Crystal; Space group; System; Method; Remark; Result; measured
face-centered cubic gold; -; -; r2SCAN; -; "electronic density of states near the Fermi level (within about 0.2 eV) 0.265 states/eV per atom; avg. Fermi velocity vF 14.37 10⁵ m/s"; -
W2GeSiO8; Pmmm; neutral W vacancy (site 2 of 2), 36-atom cell; PBE; -; electronic density of states near the Fermi level (within about 0.4 eV) 0.190 states/eV per atom; -
monoclinic Zn2CdHg3S3Te3; Cm; -; r2SCAN; -; ΔEf -0.4 eV/atom; -
β-molybdenum digermanide; -; C_i (q = 0) center, 27 atoms per supercell; PBEsol; -; electronic density of states near the Fermi level (within about 0.4 eV) 0.274 states/eV per atom; -
cubic calcium fluoride; -; Ca_i (q = 0) center, 24-atom supercell, F-rich conditions; SevenNet-0 (machine-learned potential); -; formation energy E_f 16.7 eV; -
HgTe; P3221; neutral Hg interstitial, under +2.25% of biaxial strain in the (0001) plane, 24-atom cell, Te-rich; r2SCAN+D4; doubtful: it includes the strain energy of another functional's geometry; formation energy E_f 1.9 eV; -
orthorhombic Si3GeSn2; Imm2; -; PET-OMat-S (machine-learned potential); -; cell volume per atom 26 Å³/atom; -
L12 Ni3Fe; -; -; LDA; -; magnetization M 1.2 μB/atom; saturation moment per atom = 1.183 μB (magnetic induction)
rhombohedral InAlO3; R32; -; PBE; -; cell volume per atom 11 Å³/atom; -
rhombohedral HgZnSeTe; R3m; -; PBE; -; "unit-cell edge length a 4.377 angstrom; lattice parameter c 21.74 angstrom"; -
tetragonal PtNiGeSi(110) surface; P4mm; 9.4 Å thick layer; PBEsol; -; "mean nearest-neighbor separation 2.401 angstrom; height difference between the highest and lowest nuclei in the film 7.297 angstrom; shortest interatomic distance 2.332 angstrom"; -
trigonal ordered In0.25Ga0.75S; P3m1; Zn_Ga center (site 2 of 3), substitution level 1/12; PBE+D3(BJ); doubtful: the moment doesn't fit the electron count, so bands are partly filled on this k-mesh; "total spin magnetic moment of the cell 0.561 μ_B; largest single-site spin moment (m_max) 0.042 μ_B"; -
rhombohedral potassium hexafluoroarsenate(11-20) surface; R-3; 7.4 Å thick layer; r2SCAN; -; surface energy γ 0.1 J/m^2; -
orthorhombic ZnSiN2; Pna21; (100) surface, 13.1 Å film; HSE06@PBE; -; computed minimum direct band gap 3.534 eV; -
tetragonal VNbO4(100) surface; P-421m; 4.7 Å thick layer; PBE; -; work function Φ 5.2 eV; -
trigonal ordered GaSb0.25As0.75; P3m1; Ge_Ga center (site 3 of 4), substitution level 1/16; PBEsol; -; computed ε(lowest unoccupied) − ε(highest occupied) 0.000 eV; -
W2MoS3Se3; -; 2D slab; PBE0@PBE; doubtful; electron affinity (EA) 3.0 eV; -
FeB-type lanthanum monosilicide(001) surface; -; 5.9 Å thick layer; LDA; -; electronic density of states near the Fermi level (within about 0.2 eV) 0.823 states/eV per atom; -
rhombohedral ordered Ga0.8Al0.2Sb(11-20) surface; R3m; 6.6 Å thick layer; SevenNet-l3i5+D3(BJ) (machine-learned potential); -; surface energy γ 0.6 J/m^2; -
WZ gallium arsenide(11-20) surface; -; 8.0 Å thick layer; vdW-DF-C09; -; ionization potential 5.2 eV; GaAs (F-43m): ionisation energy = 5.47 eV (vacuum-cleaved surface)
rhombohedral ordered SnSe0.5Te0.5; R-3m; Se_i (q = 0) center, 28 atoms per supercell; PBEsol; -; largest atomic shift in the host crystal 1.173 angstrom; -
tetragonal ordered Mg0.5Zn0.5O; P-4m2; La_Mg center, +2% (001) epitaxial strain, dopant fraction 1/8; SevenNet-0+D3(BJ) (machine-learned potential); -; energy of substitution -0.1 eV; -
monoclinic Li4NiPdAs4; C2/m; -; PET-OMat-S (machine-learned potential); -; ΔEf -0.5 eV/atom; -
monoclinic ordered Hf0.5Ti0.5N; P2/m; V_N (q = 0) center (site 2 of 4), 24 atoms per supercell, pure elements as reference; PET-OMat-S (machine-learned potential); -; formation energy E_f 3.2 eV; -
monoclinic ordered Sb2S1.5Te1.5; Cm; -; PBE+D3(BJ); -; cell volume per atom 27 Å³/atom; -
rock-salt germanium telluride(100) surface; -; 6.0 Å thick layer; r2SCAN; doubtful: the cells may differ in a second way, such as a distortion that only some of them made, so their differences needn't come from the stated change; computed bandgap energy 0.6 eV; bulk GeTe (R3m): optical gap = 0.8 eV (crystalline, approximate absorption edge, probably Burstein-shifted above the true gap)
tetragonal Fe2PCl; P4mm; 2D slab, 1-layer slab; rev-vdW-DF2; -; "mean nearest-neighbor separation 2.328 angstrom; vertical height h between the lowest and highest atoms 3.256 angstrom; unit-cell edge length a 3.423 angstrom"; -
Mo4S7Se; P3m1; neutral Mo vacancy (site 3 of 4), 48-atom cell; PBE+D3(BJ); -; "average displacement of first-nearest-neighbor atoms away from the defect site -0.066 angstrom; largest atomic shift in the host crystal 0.108 angstrom"; -
orthorhombic NaAuPb; Fmmm; -; PBE; -; electronic density of states near the Fermi level (within about 0.4 eV) 0.345 states/eV per atom; -
Ti; Fm-3m; (110) surface, 12.9 Å film; PBE; -; work function Φ 3.1 eV; Ti (hcp, P63/mmc): work function = 4.33 eV
rhombohedral Y2ScAlN4; R3m; C_N center (next to 3 Al and 3 Y), substitution level 1/16; r2SCAN; -; "total spin magnetic moment of the cell 1 μ_B; largest single-site spin moment (m_max) 0.309 μ_B"; -
rhombohedral Y2Sc5N7; R-3m; -; r2SCAN; -; ΔEf -2.1 eV/atom; -